Calculations on nitratine (NaNO3) with r²SCAN yield a computed Eg of 3.6 eV.
Calculations on chalcopyrite MgGeAs2 with DD-r2SCANH with spin-orbit coupling yield a computed Eg of 1.6 eV.
Calculations on kesterite Ag2ZnSnS4 with DD-r2SCANH with spin-orbit coupling yield a computed Eg of 1.9 eV.
With G0W0 with spin-orbit coupling, we obtain for MgHfN2 (#141) a computed Eg of 1.9 eV.
With HSE, we obtain for GaAl4Sb5 (#160) a computed Eg of 1.3 eV. In experiments on Al0.8Ga0.2Sb (alloy, F-43m), the band gap is 1.49 eV (300 K, cast ingot, p-type 8.6e17 to 2.8e18 cm-3, optical).
Calculations on Gd4O4Se3 (#38) with HSE yield a computed Eg of 2.1 eV. In experiments on Gd4O4Se3 (C2/m), the band gap is 1.46 eV (powder, diffuse reflectance).
With r2SCAN+rVV10, we obtain for BeCdGe2As4 (#82) a computed Eg of 0.6 eV.
Calculations on CoTaO4 (#109) (treated as non-magnetic) with r2SCAN+rVV10 yield a computed Eg of 1.4 eV.
With HSE, we obtain for In2SiTe6 (#15) a computed Eg of 1.2 eV.
Calculations on Ga7SbSi8O28 (#1) with HSE yield a computed Eg of 4.3 eV.
With HSE, we obtain for Ba2Cu2HfSe5 (C2/m) a computed Eg of 0.9 eV.
Calculations on Ga2GeS (#122) with r2SCANh yield a computed Eg of 1.7 eV.
With HSE, we obtain for Na24Er7LuBr48 (#2) (remark: 4f levels left out) a computed Eg of 5.6 eV.
With HSE, we obtain for CuHgInTe3 (C2221) a computed Eg of 0.6 eV.
Calculations on Ca3MoO6 (#148) with an optimally tuned hybrid with spin-orbit coupling yield a computed Eg of 4.6 eV.
With DD-RSH-CAM with spin-orbit coupling, we obtain for Cu2AlBSe4 (#82) a computed Eg of 3.0 eV.